ottemannite Sn2S3 (Pnma): theory against experiment

Formation energy
- calculated, r2SCAN+D4: -0.518 eV/atom
- calculated, revPBE+D3: -0.513 eV/atom
- calculated, HSE06: -0.433 eV/atom
- calculated, vdW-DF3-opt2: -0.485 eV/atom
- calculated, PET-OMat (a learned potential that was trained on PBE), at its own relaxed structure and not DFT's: -0.401 eV/atom
- calculated, PBE: -0.41 eV/atom
- calculated, PBE0: -0.437 eV/atom
- calculated, HSE06, corrected for spin-orbit coupling: -0.425 eV/atom
- calculated, rVV10: -0.47 eV/atom
- calculated, r2SCAN: -0.495 eV/atom
- calculated, LDA: -0.459 eV/atom
- calculated, MACE-MPA-0 (a learned potential that was trained on PBE), at its own relaxed structure and not DFT's: -0.407 eV/atom
- calculated, PBEsol: -0.446 eV/atom
- calculated, optB86b-vdW: -0.486 eV/atom
- experiment: -263.59 kJ/mol, or -0.54639 eV/atom (formation enthalpy, 298 K)
- experiment: -63 kcal/mol, or -0.546 eV/atom (formation enthalpy, 298 K)
- experiment: -263.6 kJ/mol, or -0.5464 eV/atom (formation enthalpy, orthorhombic, 298 K)
- experiment: -254.5 kJ/mol, or -0.5275 eV/atom (formation enthalpy, powder, 298 K, Knudsen effusion mass loss)

Volume
- calculated, PBE: 25.52 Å³/atom
- calculated, OFR2: 23.67 Å³/atom
- calculated, PBE0: 25.24 Å³/atom
- calculated, HSE06: 25.28 Å³/atom
- calculated, HSE06+D3: 22.29 Å³/atom
- calculated, r2SCAN0: 24.88 Å³/atom
- calculated, AM05: 23.94 Å³/atom
- calculated, PBEsol: 22.88 Å³/atom
- calculated, PET-MAD (a learned potential that was trained on r2SCAN), at its own relaxed structure and not DFT's: 24.65 Å³/atom
- calculated, MACE-MPA-0 (a learned potential that was trained on PBE), at its own relaxed structure and not DFT's: 25.3 Å³/atom
- calculated, BEEF-vdW: 26.1 Å³/atom
- calculated, SCAN: 24.48 Å³/atom
- calculated, r2SCAN: 24.86 Å³/atom
- calculated, LDA: 22.11 Å³/atom
- experiment: 23.34 Å³/atom (diffraction)
- experiment: 23.28 Å³/atom (diffraction)

Density
- calculated, r2SCAN+rVV10: 4.67 g/cm³
- calculated, HSE06+D3: 4.97 g/cm³
- calculated, rVV10: 4.518 g/cm³
- calculated, PBEsol: 4.843 g/cm³
- calculated, rev-vdW-DF2: 4.688 g/cm³
- experiment: 4.87 g/cm³ (ottemannite, synthetic)

Band gap
- calculated, PBEsol: 0.40 eV
- calculated, QSGW with the vertex: 1.37 eV
- calculated, GW (G0W0@r2SCAN): 1.46 eV
- calculated, HSE06 with spin-orbit coupling: 1.23 eV
- calculated, HSE06: 1.24 eV
- calculated, r2SCAN+D4: 0.93 eV
- calculated, PBE0: 2.26 eV
- calculated, DD-r2SCANH with spin-orbit coupling: 1.38 eV
- calculated, DD-RSH-CAM+SOC: 1.34 eV
- calculated, LAK: 1.31 eV
- calculated, AM05: 0.64 eV
- calculated, PBE+D3: 0.45 eV
- calculated, LDA: 0.28 eV
- calculated, PBE: 0.45 eV
- experiment: 1.09 eV
- experiment: 1.1 eV
- experiment: 1.14 eV (powder, optical measurement)
- experiment: 1.15 eV (powder, optical measurement)